{"formula": "tetragonal Hf4 O16 Si2 Sn1 Ti1", "sg": "#115", "xc": "GGA-PBE", "average volume per atom [Å³ per atom]": 12}
{"formula": "fcc platinum", "xc": "r²SCAN", "average volume per atom [Å³ per atom]": 15, "expt.": "volume = 15.08 Å³/atom (diffraction)"}
{"formula": "trigonal Se1 Te1 Zr1", "sg": "#156", "xc": "PBE+D3(BJ)", "average volume per atom [Å³ per atom]": 26}
{"formula": "cubic Ba2 O6 Sn1 Zr1", "sg": "#225", "xc": "WC", "average volume per atom [Å³ per atom]": 14}
{"formula": "beta-gallium mononitride", "xc": "AM05", "average volume per atom [Å³ per atom]": 11, "expt.": "GaN (P63mc): volume = 11.52 Å³/atom (diffraction)"}
{"formula": "orthorhombic Al1 In3 P3 Sb1", "sg": "#39", "xc": "GGA-PBEsol", "average volume per atom [Å³ per atom]": 26}
{"formula": "LuYO3", "sg": "C2/m", "xc": "GGA-PBEsol", "average volume per atom [Å³ per atom]": 13}
{"formula": "trigonal As2 In3 Sb1", "sg": "#156", "xc": "GGA-PBEsol", "average volume per atom [Å³ per atom]": 30}
{"formula": "MgZnSiGeO6", "sg": "R3", "xc": "r²SCAN", "average volume per atom [Å³ per atom]": 9}
{"formula": "MnP-type palladium monosilicide", "xc": "SevenNet-0 (machine-learned potential)", "remark": "doubtful: it relaxed to a cell whose proportions differ from the given one's by over 8%", "average volume per atom [Å³ per atom]": 15, "expt.": "volume = 14.65 Å³/atom (diffraction)"}
{"formula": "GeSc2SeTe3", "sg": "Imm2", "xc": "GGA-PBEsol", "average volume per atom [Å³ per atom]": 27}
{"formula": "monoclinic As1 Au1 O3", "sg": "#15", "xc": "SevenNet-0 (machine-learned potential)", "average volume per atom [Å³ per atom]": 20}
{"formula": "rhombohedral Cd1 Ga3 In1 Mg1 O8", "sg": "#160", "xc": "SevenNet-l3i5 (machine-learned potential)", "average volume per atom [Å³ per atom]": 12}
{"formula": "monoclinic GaAlO3", "sg": "C2/m", "xc": "LDA", "average volume per atom [Å³ per atom]": 10}
{"formula": "trigonal GeSe2 (germanium(IV) selenide)", "sg": "#164", "xc": "PBE+D3(BJ)", "average volume per atom [Å³ per atom]": 22}
{"formula": "tetragonal Co1 Cu2", "sg": "#139", "xc": "GGA-PBE", "average volume per atom [Å³ per atom]": 12}
{"formula": "cubic AlH3 (aluminium hydride)", "sg": "#227", "xc": "PET-OMAD-S (machine-learned potential)", "average volume per atom [Å³ per atom]": 12, "expt.": "AlH3 (Pnnm): volume = 9.52 Å³/atom (293 K, diffraction)"}
{"formula": "rhombohedral Al2 Ga1 In1 O6", "sg": "#146", "xc": "LDA", "average volume per atom [Å³ per atom]": 9}
{"formula": "Nb4N5", "sg": "I4/m", "xc": "PET-OMAD-S (machine-learned potential)", "average volume per atom [Å³ per atom]": 11, "expt.": "volume = 11.28 Å³/atom (diffraction)"}
{"formula": "Cd2Zn3S3Te2", "sg": "R3m", "xc": "SevenNet-l3i5 (machine-learned potential)", "average volume per atom [Å³ per atom]": 26}
{"formula": "SrCaSTe", "sg": "R3m", "xc": "SevenNet-0 (machine-learned potential)", "average volume per atom [Å³ per atom]": 30}
{"formula": "orthorhombic HfSi2 (hafnium disilicide)", "sg": "#70", "xc": "GGA-PBE", "average volume per atom [Å³ per atom]": 16, "expt.": "HfSi2 (Cmcm): volume = 16.23 Å³/atom (diffraction)"}
{"formula": "monoclinic ordered Hf0.5Zr0.5Cl4", "sg": "#3", "xc": "PBE+D3(BJ)", "remark": "doubtful", "average volume per atom [Å³ per atom]": 27}
{"formula": "orthorhombic Cd2 Se1 Te2 Zn1", "sg": "#44", "xc": "Stillinger-Weber (force field)", "average volume per atom [Å³ per atom]": 30}
{"formula": "B1 indium mononitride", "xc": "GGA-PBEsol", "average volume per atom [Å³ per atom]": 13, "expt.": "InN (P63mc): volume = 15.39 Å³/atom (diffraction)"}
{"formula": "orthorhombic Ca1 Ir2 O6 Sr1", "sg": "#38", "xc": "GGA-PBE", "average volume per atom [Å³ per atom]": 12}
{"formula": "rhombohedral ordered PdSe0.25S1.75", "sg": "#146", "xc": "SevenNet-0 (machine-learned potential)", "average volume per atom [Å³ per atom]": 18}
{"formula": "NaLi3Ta4O12", "sg": "R32", "xc": "SevenNet-0 (machine-learned potential)", "average volume per atom [Å³ per atom]": 11}
{"formula": "CuAl2-type Ta2Ni", "xc": "MACE-MPA-0 (machine-learned potential)", "average volume per atom [Å³ per atom]": 16, "expt.": "volume = 15.55 Å³/atom (diffraction)"}
{"formula": "monoclinic ordered Al0.5Ga0.5As", "sg": "#8", "xc": "PBEsol+D3", "average volume per atom [Å³ per atom]": 23}
{"formula": "W2MoSi4Ge2", "sg": "C2", "xc": "GGA-PBE", "average volume per atom [Å³ per atom]": 14}
{"formula": "TiNbO4", "sg": "Cmmm", "xc": "PET-MAD-S 1.6 (machine-learned potential)", "average volume per atom [Å³ per atom]": 11}